First-principles data

Crystal & Symmetry & System & Theory & Remark & Result & experiment \\
\hline
Al2PtLi & Fm-3m & neutral aluminum vacancy, pure-element reservoirs, 32-atom supercell & LDA & doubtful: it includes the strain energy of another functional's geometry & formation energy 1.76 eV & - \\
Sn3SiGe3C & R3m & - & PET-OMat-S (machine-learned potential) & - & shear modulus (Hill average) 32.01 GPa; Young's modulus (Hill average) 81.46 GPa; highest zone-centre vibration of the computed cell 550.8 cm⁻¹; energy of mixing from Sn3SiGe4 and Sn3SiC4 in the P-43m structure 142.5 meV/atom; Poisson's ratio (Hill average) 0.273; Vickers hardness (empirical estimate) 4.833 GPa & - \\
Be4CdS3Se2 & R3m & (11-20) surface plane, film thickness 3.6 Å & HSE06 & - & ionization potential 7.00 eV & - \\
BiAuTe4 & P2/m & (100) surface plane, film thickness 17.6 Å & PBE & doubtful: it includes the strain energy of another functional's geometry & surface energy 0.16 J/m2 & - \\
chalcopyrite cadmium tin diarsenide & - & (110) surface plane, film thickness 6.5 Å & PBE & - & ionization potential 4.93 eV & - \\
NiAs-type chromium monoantimonide & - & (10-10) surface plane, film thickness 13.9 Å & PBEsol & - & magnetic moment 1.46 μB/atom & - \\
InScO3 & R-3 & neutral scandium vacancy, supercell size: 40 atoms & LDA & - & net spin moment of the cell 3 μB; largest spin moment on one atom 0.524 μB & - \\
Ru2NbTi & Fm-3m & (110) surface plane, film thickness 6.6 Å & PBE & - & mean distance to the nearest neighbour 2.647 Å; distance between the film's outermost nuclei 4.517 Å; shortest distance between two atoms 2.579 Å & - \\
β-tin(IV) nitride & P63/m & (0001) surface plane, film thickness 6.9 Å & PBEsol & - & electron affinity 5.05 eV & - \\
ZnCuSe2 & R3m & - & PBE & - & bulk modulus 55 GPa & - \\
ordered Mo0.75W0.25Se0.5Te1.5 & - & two-dimensional structure & r²SCAN & doubtful & electron affinity 4.59 eV & - \\
ordered Si0.25Ge0.75 & P-4m2 & - & PET-OMAD-S (machine-learned potential) & - & volume 22.0 Å³/atom & - \\
TaN (tantalum mononitride) & - & (11-20)-cut slab, ~7 Å thick, outermost Ta replaced by V & PBE & - & work function 4.00 eV & - \\
MgZn3O4 & P3m1 & Al substituting for Zn (site 3 of 6), 16.7% Al & rSCAN & - & calculated widest gap near the Fermi level 0.470 eV; calculated gap between filled and empty levels 0.000 eV & MgZn3O4 (alloy, P63mc): band gap = 3.83 eV (film, optical absorption) \\
Cu5Ca & P6/mmm & - & PBEsol & - & calculated band gap 0.00 eV & - \\
ordered In0.25Ga0.75Se0.75S0.25 & P3m1 & - & PBE+D3(BJ) & - & lattice constant a 3.787 Å; lattice constant c 16.04 Å & - \\